Calculated properties

orthorhombic DyBO3 (dysprosium borate) in P212121, #19
functional: r²SCAN
remark: without LO-TO splitting
highest-frequency Γ mode without LO–TO splitting: 1373 1/cm

orthorhombic ScOF (scandium oxyfluoride) in Pmn21, #31
functional: r²SCAN
cell volume per atom: 13 Å³ per atom
observed: ScOF (P21/c): volume = 11.46 Å³/atom (diffraction)

trigonal GeWN2S in P3m1, #156
functional: r²SCAN
cell volume per atom: 14 Å³ per atom

cubic LiPtAl2 in Fm-3m, #225, wavelength: 800, thickness: 10
functional: PBEsol, for the best-conducting or the mean polarisation
first plasmon energy Ep (best-conducting or mean polarisation): 2.09 eV

orthorhombic CsLaCdTe3 in Cmcm, #63
functional: r2SCAN+rVV10
ρ: 5.40 g cm⁻³
decomposition energy (negative if stable): -20 meV per atom
cohesive energy per atom: 3.68 eV atom⁻¹
observed: density = 5.404 g/cm³ (orthorhombic, calculated from X-ray cell)

cubic sodium selenoantimonate
functional: r²SCAN
high-frequency dielectric constant ε∞: 5.45

Li2NiGa in F-43m
functional: phonons alone in r2SCAN, at 300 K
r2SCAN electron mean free path at room temperature: 9.9 nm

rhombohedral InGaSe2 in R3m, #160
functional: r²SCAN
net spin moment: 0.0 Bohr magnetons per atom

KMgAs in F-43m
functional: HSE06
computed electronic band gap: 1.4 eV

tetragonal LiPtAuIn4 in P4/mmm, #123
functional: r²SCAN
ρ: 10.16 g cm⁻³
decomposition energy (negative if stable): 28 meV per atom
cohesive energy per atom: 3.36 eV atom⁻¹
DOS(EF): 0.26 per eV per atom

orthorhombic AgBiCdSe3 in Imm2, #44
functional: r2SCAN+rVV10
net spin moment: 0.0 Bohr magnetons per atom

monoclinic Na3Hg6Sn4F23 in Cm, #8
functional: r2SCAN with independent particles and HSE06's gap, at long wavelengths
Δn(ω→0) in the IPA: 0.404
static refractive index in the independent-particle approximation: 1.74

CeCdN2 in P3m1
functional: r²SCAN
cell volume per atom: 16 Å³ per atom

tetragonal LiBaAlSb2 in I-4m2, #119
functional: r²SCAN
net spin moment: 0.0 Bohr magnetons per atom

tetragonal TiAl2Si in I-4m2, #119
functional: GGA-PBEsol
E_f: -0.4 eV atom⁻¹

monoclinic Bi2CdO4 in C2/m, #12
functional: r2SCAN+D4
E_f: -1.3 eV atom⁻¹

orthorhombic Ni2Bi6I3 in Imm2, #44
functional: r2SCAN+rVV10
net spin moment: 0.0 Bohr magnetons per atom

tetragonal Cs2SbI5 in P4/mmm, #123
functional: r²SCAN
ρ: 3.97 g cm⁻³
decomposition energy (negative if stable): 41 meV per atom
cohesive energy per atom: 2.37 eV atom⁻¹

hexagonal Pd2TeSe in P-6m2, #187
functional: GGA-PBEsol
ρ: 8.94 g cm⁻³
DOS(EF): 0.53 per eV per atom

cubic LiAuSb in F-43m, #216
functional: GGA-PBEsol
electron-phonon-coupling-weighted log-average phonon energy: 10.1 meV
clean-limit London penetration depth: 37 nm
superconducting coherence length in the clean limit: 3470 nm
electron–phonon coupling constant times mean square phonon energy: 117 meV²

KTl2 in P63/mmc
functional: r2SCAN, from the optical spectrum
ωp,intra: 4.35 eV

Li2Zn4O5 in I-4
functional: HSE06
net spin moment: 0.0 Bohr magnetons per atom

Cs2CaHfO4 in I-4
functional: r²SCAN
high-frequency dielectric constant ε∞: 3.01
lowest zone-center optical phonon frequency: 49 1/cm
wavenumber of the highest vibrational mode at the Brillouin zone center with TO–LO splitting: 752 1/cm

orthorhombic silicon disulfide
functional: r2SCAN+rVV10
E_f: -0.7 eV atom⁻¹
observed: formation enthalpy = -250.6 kJ/mol, or -0.8658 eV/atom (298 K)